Simulation summary

At the PBEsol level, Nb6SnSe8 (P-3) (remark: doubtful: the average over energy may be far from the value at the Fermi level itself, and can even change the other way) shows a density of states within about 0.4 eV of the Fermi energy of 0.393 states/eV per atom. At the r2SCAN level, a (010) film of SrRuSi2 (about 8 Å thick (on the ordered crystal's own axes), with Co for the outermost Ru) shows a work function Φ of 3.28 eV. According to PBEsol+D3(BJ), a Cu dopant on a Zn site in monoclinic ZnAg2SiS4 (Pc, No. 7) (1 of 4 replaced) has a computed largest energy gap near the Fermi level of 1.752 eV and a computed HOMO-LUMO gap of 0.000 eV. Experimentally, undoped ZnAg2SiS4 (Pc) has an optical gap of 3.28 eV (at an unstated temperature, by diffuse reflectance spectroscopy). According to HISS+SOC, a (100) film of LaPtAuSi2 (about 11 Å thick (on the ordered crystal's own axes), with Pd for the outermost Au) has a computed band gap of 0.00 eV.